DFT results

1. Tl2MgNiAl14F48 (R3m): DFT-r2SCAN (remark: the magnetic order is undecided) largest local moment 1.74 μB, spontaneous magnetization 0.03 T, energetic preference for ferromagnetism over the lowest-lying alternative ordering 0.0 meV per magnetic atom
2. NdCrB$_{4}$ (#55): DFT-r2SCAN (remark: 4f moments left out) largest local moment 1.84 μB, spontaneous magnetization 0.00 T, absolute spin polarisation at the Fermi level 0.00 %, energetic preference for ferromagnetism over the lowest-lying alternative ordering -263 meV per magnetic atom
3. Mn$_{3}$Fe$_{3}$Ge$_{2}$Te$_{2}$ (#12): DFT-r2SCAN largest local moment 4.32 μB, spontaneous magnetization 0.63 T, absolute spin polarisation at the Fermi level 17 %, energetic preference for ferromagnetism over the lowest-lying alternative ordering -25 meV per magnetic atom
4. La4Re6O19 (I23): DFT-r2SCAN largest local moment 0.37 μB, spontaneous magnetization 0.00 T, absolute spin polarisation at the Fermi level 0.00 %, energetic preference for ferromagnetism over the lowest-lying alternative ordering -6 meV per magnetic atom
5. Tb$_{5}$YN$_{4}$ (#164): DFT-r2SCAN (remark: 4f moments left out; the magnetic order is undecided) largest local moment 0.37 μB, spontaneous magnetization 0.07 T, absolute spin polarisation at the Fermi level 28 %, energetic preference for ferromagnetism over the lowest-lying alternative ordering 1 meV per magnetic atom
6. Ni$_{2}$PtSb (#139): DFT-r2SCAN (remark: the magnetic order is undecided) largest local moment 0.52 μB, spontaneous magnetization 0.00 T, absolute spin polarisation at the Fermi level 0.00 %, energetic preference for ferromagnetism over the lowest-lying alternative ordering -3 meV per magnetic atom
7. Cu$_{2}$SiF$_{8}$ (#12): r2SCAN+U+rVV10 largest local moment 0.80 μB, spontaneous magnetization 0.00 T, energetic preference for ferromagnetism over the lowest-lying alternative ordering -1 meV per magnetic atom
8. Ba2MoO4 (I4/mmm): DFT-r2SCAN largest local moment 0.91 μB, spontaneous magnetization 0.00 T, absolute spin polarisation at the Fermi level 0.00 %, energetic preference for ferromagnetism over the lowest-lying alternative ordering -59 meV per magnetic atom
9. TaVO$_{4}$ (#77): r2SCAN+U largest local moment 1.52 μB, spontaneous magnetization 0.00 T, energetic preference for ferromagnetism over the lowest-lying alternative ordering -5 meV per magnetic atom
10. Ni$_{5}$O$_{8}$ (#186): r2SCAN+U largest local moment 1.63 μB, spontaneous magnetization 0.00 T, energetic preference for ferromagnetism over the lowest-lying alternative ordering -38 meV per magnetic atom
11. Ca$_{4}$MnGe (#129): DFT-r2SCAN largest local moment 3.87 μB, spontaneous magnetization 0.00 T, absolute spin polarisation at the Fermi level 0.00 %, energetic preference for ferromagnetism over the lowest-lying alternative ordering -298 meV per magnetic atom
12. Cu$_{2}$MnGe (#139): DFT-r2SCAN largest local moment 3.74 μB, spontaneous magnetization 0.85 T, absolute spin polarisation at the Fermi level 26 %, energetic preference for ferromagnetism over the lowest-lying alternative ordering 35 meV per magnetic atom; vs expt.: Cu2MnGe (tetragonal): saturation moment per atom = 0.71 μB (printed as average moment per Mn atom)
13. LaNi$_{12}$ (#139): DFT-r2SCAN largest local moment 0.75 μB, spontaneous magnetization 0.52 T, absolute spin polarisation at the Fermi level 70 %, energetic preference for ferromagnetism over the lowest-lying alternative ordering 39 meV per magnetic atom
14. Sr$_{2}$AlRhO$_{6}$ (#186): DFT-r2SCAN largest local moment 0.87 μB, spontaneous magnetization 0.19 T, absolute spin polarisation at the Fermi level 100 %, energetic preference for ferromagnetism over the lowest-lying alternative ordering 22 meV per magnetic atom
15. Cu2PdO3 (C2/c): r2SCAN+U largest local moment 0.64 μB, spontaneous magnetization 0.00 T, energetic preference for ferromagnetism over the lowest-lying alternative ordering -21 meV per magnetic atom
16. BiFeO3 (Cc): r2SCAN+U largest local moment 3.77 μB, spontaneous magnetization 0.00 T, energetic preference for ferromagnetism over the lowest-lying alternative ordering -155 meV per magnetic atom; vs expt.: BiFeO3 (rhombohedral perovskite): saturation magnetisation = 0.00616 T (weak ferromagnetism of antiferromagnet, polycrystalline film on glass); BiFeO3 (rhombohedrally distorted perovskite, R3c): ordered moment = 4.11 μB (single crystal, for Fe)